[LDA+U] HgO3V (P-1): mean atomic volume = 13.2 A^3/atom
[PBEsol] AuCu3-type Al3Pu, neutral Pu vacancy defect (Vac(Pu)), 32-atom simulation cell: density of states within about 0.4 eV of the Fermi energy = 1.020 states/eV per atom, spin polarisation in the vicinity of the Fermi level = -6.92 %, total spin moment m_s of the cell = 3.958 Bohr magnetons, max. atomic spin moment m_s = 4.898 Bohr magnetons
[PBEsol] CoF16Mg4NiZn2 (P-1): mean atomic volume = 11.2 A^3/atom
[BLYP] Zr3CoRuSn3 (P-62c) (remark: doubtful: it includes the strain energy of another functional's geometry): formation energy referenced to the P-62m phases of Zr3Co2Sn3 and Zr3Ru2Sn3 = 3.940 meV/atom
[LDA] Ca5Ge3 (I4/mcm) (remark: doubtful: the average over energy may be far from the value at the Fermi level itself, and can even change the other way): density of states within about 0.4 eV of the Fermi energy = 0.522 states/eV per atom
[r2SCAN] double perovskite CoLa2O6Pt(010), t_film = 11.6 Å (remark: doubtful): electron affinity χ = 4.51 eV
[r2SCAN] Au8V(001) (I4/mmm), t_film = 4.0 Å (remark: not the ground state): workfunction = 5.07 eV
[HSE06] Ag2Au5Cu (C2/m), neutral Ag-on-Au antisite (Ag(Au)) (next to 8 Au and 4 Cu), 32-atom cell, μ_i = μ_i(pure element) (remark: doubtful: it includes the strain energy of another functional's geometry): energy of formation = 0.00 eV
[PBEsol] Bi3Ca9N2 (P-3m1): density of states within about 0.4 eV of the Fermi energy = 0.396 states/eV per atom
[PBEsol] Pt4Cu (I4/m), (110) surface, 12.9 Å film: workfunction = 5.43 eV
[PBEsol] AuK2Sb (Cmcm), neutral Sb vacancy defect (Vac(Sb)), 32-atom simulation cell (remark: doubtful: the moment doesn't fit the electron count, so bands are partly filled on this k-mesh): total spin moment m_s of the cell = 0.750 Bohr magnetons, max. atomic spin moment m_s = 0.030 Bohr magnetons
[HLE17] ordered CdSe0.2Te0.8 (I-4m2), neutral interstitial Cd (Cd(i)), 30-atom simulation cell (remark: doubtful): calculated maximum bandgap in the neighbourhood of the Fermi energy = 0.492 eV; vs experiment: undoped CdSe0.2Te0.8 (alloy, F-43m): band gap 1.43 eV (photoluminescence)